{"formula": "KO3Cl", "case": "(010)-oriented slab, ca. 8 Å thick, outermost oxygen exchanged for selenium", "xc": "DFT-PBEsol", "ionization energy [eV]": 5.79}
{"formula": "ordered Sn0.25Si0.25Ge0.5", "sg": "#156", "case": "(11-20) surface, d_slab = 8.2 Å, hydrogen termination", "xc": "DFT (LDA)", "ionization energy [eV]": 4.82}
{"formula": "ordered Al0.25In0.75Se", "sg": "#1", "case": "two-dimensional (2D) nanosheet, 2 ML", "xc": "DFT (LDA)", "remark": "doubtful", "ionization energy [eV]": 5.44}
{"formula": "ordered Hf0.5Ti0.5S2", "sg": "#10", "case": "two-dimensional (2D) nanosheet, 3 ML", "xc": "DFT-HSE06", "ionization energy [eV]": 6.48}
{"formula": "HfZrS4", "sg": "I-4m2", "case": "(100) surface, 7.6 Å film", "xc": "HSE06@PBE", "ionization energy [eV]": 6.33}
{"formula": "GeBrI", "sg": "#156", "case": "two-dimensional (2D) nanosheet, number of layers: 1", "xc": "HSE06@PBE", "remark": "doubtful", "ionization energy [eV]": 6.46}
{"formula": "MgO", "case": "(110) surface, 7.4 Å slab", "xc": "rev-vdW-DF2", "ionization energy [eV]": 4.78, "measured": "MgO (Fm-3m): ionisation energy = 6.7 eV (MIES)"}
{"formula": "In3PAsSb", "sg": "#44", "case": "(010) surface, 4.4 Å slab", "xc": "PBE+D3(BJ)", "ionization energy [eV]": 4.76}
{"formula": "orthorhombic MgGeN2", "sg": "#33", "case": "(100) surface, 8.3 Å slab", "xc": "PW91", "ionization energy [eV]": 4.64}
{"formula": "α-Ga2O3", "case": "(0001) surface, 6.8 Å slab", "xc": "PBE0@PBE", "ionization energy [eV]": 8.77}
{"formula": "chalcopyrite AgGaS2", "sg": "I-42d", "case": "(110) surface, 8.2 Å film", "xc": "PBE0@PBE", "ionization energy [eV]": 7.21}
{"formula": "MgSiO3", "sg": "#12", "case": "(001) surface, 16.5 Å slab", "xc": "DFT-PBEsol", "ionization energy [eV]": 6.08}
{"formula": "LiSbO2", "sg": "#99", "case": "two-dimensional (2D) nanosheet, 3 ML", "xc": "rev-vdW-DF2", "remark": "doubtful", "ionization energy [eV]": 4.58}
{"formula": "ordered In0.5Ga0.5P", "sg": "#156", "case": "(11-20) surface, 6.0 Å slab", "xc": "PBEsol+D3(BJ)", "ionization energy [eV]": 5.50}
{"formula": "ordered AlTe0.5Se0.5", "case": "As(Te) defect (site 3 of 3) in a sheet, doped with 16.7% arsenic", "xc": "DFT-PBE", "ionization energy [eV]": 5.22}
{"formula": "CaPbS2", "sg": "#166", "case": "(11-20) surface, 6.1 Å slab", "xc": "HSE06@PBE", "ionization energy [eV]": 4.25}
{"formula": "La2GaAlO6", "sg": "R-3", "case": "(11-20) surface, 8.1 Å film", "xc": "PBE+D3(BJ)", "ionization energy [eV]": 6.20}
{"formula": "HfSnO4", "sg": "#113", "case": "(100) surface, 9.7 Å slab", "xc": "DFT-PBE", "ionization energy [eV]": 7.84}
{"formula": "Y2Ni2BiSb", "sg": "R3m", "case": "(11-20) surface, 4.5 Å film", "xc": "BLYP", "ionization energy [eV]": 2.91}
{"formula": "Cd2Zn3S5", "sg": "R3m", "case": "(11-20) surface, 6.0 Å film", "xc": "DFT-PBE", "ionization energy [eV]": 6.09}
{"formula": "TiO2-II", "case": "(100) surface, 9.1 Å slab", "xc": "revPBE", "ionization energy [eV]": 7.64, "measured": "TiO2 (phase not stated): ionisation energy = 7.3 eV"}
{"formula": "In3Al2GaP3As3", "sg": "Cm", "case": "(010) surface, 18.4 Å film", "xc": "DFT (LDA)", "ionization energy [eV]": 5.29}
{"formula": "Bi2Sb2S3Te3", "sg": "#12", "case": "two-dimensional (2D) nanosheet, 2 ML", "xc": "PBE+D3(BJ)", "ionization energy [eV]": 5.24}
{"formula": "orthorhombic tridymite (SiO2)", "sg": "#20", "case": "(110) surface, 13.1 Å slab", "xc": "DFT-PBEsol", "ionization energy [eV]": 6.97, "measured": "SiO2 (amorphous): ionisation energy = 9.4 eV"}
{"formula": "fluorite-type PbF2", "case": "(111) surface, 3.5 Å slab", "xc": "HSE06@PBE", "ionization energy [eV]": 8.09}
{"formula": "Mo2S2SeTe", "sg": "Cm", "case": "sheet, 2 layers", "xc": "DFT (LDA)", "remark": "doubtful", "ionization energy [eV]": 4.14}
{"formula": "rhombohedral Sb2Se3", "sg": "#166", "case": "two-dimensional (2D) nanosheet, number of layers: 1", "xc": "DFT-HSE06", "ionization energy [eV]": 5.76, "measured": "Sb2Se3 (orthorhombic, Pbnm setting, Pnma): ionisation energy = 5.13 eV ((100) face, XPS valence band edge and secondary electron cut-off)"}
{"formula": "ordered InP0.5As0.5", "sg": "#160", "case": "(11-20) surface, 6.4 Å slab", "xc": "DFT-HSE06", "ionization energy [eV]": 5.44}
{"formula": "black As", "case": "two-dimensional (2D) nanosheet, 3 ML", "xc": "DFT (LDA)", "ionization energy [eV]": 4.58}
{"formula": "2H-SiC", "case": "(10-10) surface, d_slab = 5.3 Å, hydrogen termination", "xc": "DFT-PBEsol", "ionization energy [eV]": 5.05}
{"formula": "In2SeS", "sg": "P63mc", "case": "sheet, 1 layer", "xc": "DFT (LDA)", "remark": "doubtful", "ionization energy [eV]": 6.61}
{"formula": "GeAsSe", "sg": "#52", "case": "two-dimensional (2D) nanosheet, 2 ML", "xc": "PBE+D3(BJ)", "ionization energy [eV]": 5.57}